First-principles data

Crystal	Symmetry	Case	Functional	Result	experiment
monoclinic HfZrCN	Cm	-	LDA	volume 11.8 Å³/atom	-
Pt	Fm-3m	-	GGA-PBE	elastic constant C44 63.69 GPa	C44 73.4 GPa (single crystal, 300 K, inelastic X-ray scattering)
orthorhombic HfZr₃O₈	Amm2	-	MACE-MPA-0+D3(BJ) (machine-learned potential)	volume 11.4 Å³/atom	-
CaCrF4	I4/mcm	spins alternating (101) planes	GGA-PBEsol	density 3.623 g/cm³; mean distance to the nearest neighbour 2.020 Å	-